Computed values

formula	space group	case	method	remark	result	observed
PtAg3	P4/mmm	-	LDA	-	volume per atom 16 Å^3/atom	-
CaSnSe2	R-3m	-	HSE06	-	computed E_gap 1.5 eV	-
TaNbMoP3	R3	-	PBEsol	-	volume per atom 15 Å^3/atom	-
Pt4AlGa3Ge4	P-43m	ε = +2% along [001], all other strain components zero	PBEsol	without LO-TO splitting	maximum zone-center phonon frequency (no LO-TO splitting) 267 cm⁻¹	-
CaAuBi	P63mc	-	SevenNet-l3i5 (machine-learned potential)	-	formation energy -0.7 eV per atom	-
Sr6AgN	C2/m	-	r2SCAN+D3(BJ)	-	D(E) averaged from about 0.2 eV below to about 0.2 eV above E_F 0.750 states/eV per atom	-
FeCo4Ni	P3m1	-	PBEsol	-	formation energy 0.0 eV per atom	-
Pt2Si	I4/mmm	under biaxial strain of +1.2% in the (100) plane	MS1	-	volume per atom 15 Å^3/atom	unstrained Pt2Si (I4/mmm): volume 15.49 Å³/atom (diffraction)